Calculated properties

r2SCAN+U run on Tl3CrO4 (Imm2) finished: E_f = -1.31 eV/atom
r2SCAN+U run on NaV3O8 (C2/c) finished: E_f = -2.29 eV/atom
r²SCAN run on La2FeO2S2 (Ibam) finished: E_f = -2.62 eV/atom
r2SCAN+rVV10 run on Ba2NiWO6 (Fm-3m) finished: E_f = -2.69 eV/atom
r²SCAN run on Ba2Rh2Ir2B (Imm2) finished: E_f = -0.32 eV/atom
GGA-PBE run on Li3BN2 (P4_2/mnm) finished: E_f = -0.84 eV/atom; vs experiment: formation enthalpy = -534.5 kJ/mol (high-temperature oxide melt drop solution calorimetry)
r2SCAN+rVV10 run on HfFeRu4Ge2 (P4/mmm) finished: E_f = -0.47 eV/atom
r²SCAN run on Ba2LaAl2NbO9 (P-3m1) finished: E_f = -3.31 eV/atom